First-principles data

rocksaline MgMoN2 | evGW0 from r2SCAN | minimum direct band gap (evGW0): 2.31 eV
CrB-type PrNi | r2SCAN meta-GGA | volume: 22 Å³ per atom [expt.: volume = 22.06 Å³/atom (diffraction)]
monoclinic InTeS [P21/c, no. 14] | r2SCAN+rVV10 | shear modulus G: 16 GPa | E: 42 GPa
orthorhombic Ca2SbH [Cmcm, no. 63] | diffusion Monte Carlo on cohesion (with LDA's fixed nodes, against r2SCAN) | diffusion Monte Carlo correction to the cohesive energy: -0.15 eV/atom
Ca3MoO6 [R-3], (21-34) surface | r2SCAN meta-GGA | specific surface energy: 0.9 J/m2
NaSi2N3 [Cmc21] | HSE06, without spin-orbit coupling | theoretical band-gap energy (Eg) in the PV cell: 5.76 eV
trigonal BaCa2O3 [P-3m1, no. 164] | r2SCAN meta-GGA | ΔHf: -3.0 eV/atom
rhombohedral ScAl2CON [R-3m, no. 166] | r2SCAN meta-GGA | theoretical band-gap energy: 0.4 eV
HfZr5N6 [P63/mcm], (21-30) surface | DFT (PBEsol) | work function Φ: 3.1 eV
triclinic MgSb2(PO4)2(OH)2 [P1, no. 1] | HSE06 hybrid DFT | theoretical band-gap energy: 4.9 eV
GdV2O4 [I41/amd] | r2SCAN meta-GGA | theoretical band-gap energy: 0.5 eV
monoclinic NaBaPS4 [P21/m, no. 11] | r2SCAN+rVV10 | theoretical density: 2.88 g cm⁻³ | energy relative to the most stable decomposition products: 30 meV/atom | cohesive energy of the solid: 4.06 eV/atom
langasite-type Pb3Mn3(TeO6)(PO4)2 | r2SCAN+U | theoretical Eg^dir: 2.81 eV
rutile manganese(IV) oxide | r2SCAN meta-GGA | shear modulus G: 119 GPa | E: 309 GPa
hexagonal KNiH3 [P63/mmc, no. 194] | r2SCAN meta-GGA | volume: 12 Å³ per atom
YAl3Ge3 [P63/mmc] | r2SCAN meta-GGA | volume: 22 Å³ per atom
rhombohedral Sb3AsTe3 [R3m, no. 160] | r2SCAN meta-GGA | volume: 31 Å³ per atom
Ruddlesden-Popper distrontium titanate | HSE06 hybrid DFT | elastic modulus E at the HSE06 level: 207 GPa | shear modulus G: 82.8 GPa | B (HSE06): 139 GPa | polycrystalline Poisson's ratio: 0.251
monoclinic Sr3B2S6 [C2/c, no. 15] | diffusion Monte Carlo on cohesion (with LDA's fixed nodes, against r2SCAN) | diffusion Monte Carlo correction to the cohesive energy: -0.09 eV/atom
tetragonal TiPt [P4/nmm, no. 129], nonmagnetic calculation | r2SCAN meta-GGA | theoretical density: 12.49 g cm⁻³ | cohesive energy of the solid: 6.02 eV/atom | total density of states (TDOS) at EF: 1.053 per eV per atom
monoclinic CdSnSbP [Cc, no. 9] | r2SCAN+rVV10 | incompressibility: 55 GPa
Li3BP2O8 [P-1], element: Li, temperature: 600, vacancies: 2 | PET-MAD, by classical dynamics (remark: perhaps an upper limit) | log10 Li self-diffusivity (or upper limit) in MD simulations with a universal machine-learned force field at T = 600 K and 2% Li-site vacancy concentration: -6.80 cm²/s
(101)-oriented tetragonal TcNi surface [P4/mmm, no. 123] | r2SCAN meta-GGA | specific surface energy: 2.4 J/m2
LiNi3AlO5 [C2/m] | r2SCAN+U | volume: 9 Å³ per atom